## rhombohedral SrB2S4 in R-3, substitutional P impurity at the S site (2-fold site), 1 in every 24 substituted
HSE06 hybrid DFT results
theoretical widest gap near the Fermi level: 1.688 eV
theoretical gap between filled and empty levels: 1.379 eV
net spin moment of the cell: 1 μB
largest spin moment on one atom: 0.295 μB

## monoclinic SnPtS3Se in Cm, substitutional Bi impurity at the Pt site, 1 in every 6 substituted
HSE06+D3(BJ) results
theoretical widest gap near the Fermi level: 0.756 eV
theoretical gap between filled and empty levels: 0.000 eV

## rhombohedral In3AlSb4 in R3m, substitutional P impurity at the Sb site (site 4 of 4), 1 in every 16 substituted
DD-r2SCANH results
theoretical widest gap near the Fermi level: 0.569 eV
theoretical gap between filled and empty levels: 0.569 eV

## SrSiO3 in P-1
HSE06 hybrid DFT results
theoretical widest gap near the Fermi level: 6.209 eV
theoretical gap between filled and empty levels: 6.209 eV

## In7AlAs8 in Pmm2
revPBE0 results
theoretical widest gap near the Fermi level: 1.208 eV
theoretical gap between filled and empty levels: 1.208 eV

## Sb2STe2, neutral S vacancy (3-fold site) in a sheet, 40-atom cell
HSE06 hybrid DFT results
remark: doubtful: the cells may differ in a second way, such as a distortion that only some of them made, so their differences needn't come from the stated change
theoretical widest gap near the Fermi level: 1.407 eV
theoretical gap between filled and empty levels: 1.407 eV

## mullite-type Bi2Fe4O9
HISS results
remark: not the ground state
theoretical widest gap near the Fermi level: 3.857 eV
theoretical gap between filled and empty levels: 3.857 eV
largest spin moment on one atom: 4.250 μB
observed: optical gap 2.13 eV (mullite-type, powder, direct transition, calcined above 873 K, diffuse reflectance), ordered moment 3.73 μB (single crystal, for Fe, 15 K, single-crystal neutron diffraction)

## cubic Ba2MgUO6 in Fm-3m, neutral missing Ba atom, 40-site supercell
HSE06 hybrid DFT results
theoretical widest gap near the Fermi level: 3.477 eV
net spin moment of the cell: 2 μB
largest spin moment on one atom: 0.084 μB

## CaGeO3 perovskite in Pnma, Pb substituting for Ge, 1 in 8
r2SCAN-L results
theoretical widest gap near the Fermi level: 2.169 eV
theoretical gap between filled and empty levels: 2.169 eV

## ZrTiI4, substitutional Nb impurity at the Zr site in a sheet, 1 in every 6 substituted
r2SCAN meta-GGA results
theoretical widest gap near the Fermi level: 0.292 eV
theoretical gap between filled and empty levels: 0.292 eV

## orthorhombic Ba2SiO4
N12 results
theoretical widest gap near the Fermi level: 5.086 eV
theoretical gap between filled and empty levels: 5.086 eV

## cubic Fr2RbScF6 in Fm-3m
DD-r2SCANH results
theoretical widest gap near the Fermi level: 11.19 eV
theoretical gap between filled and empty levels: 11.19 eV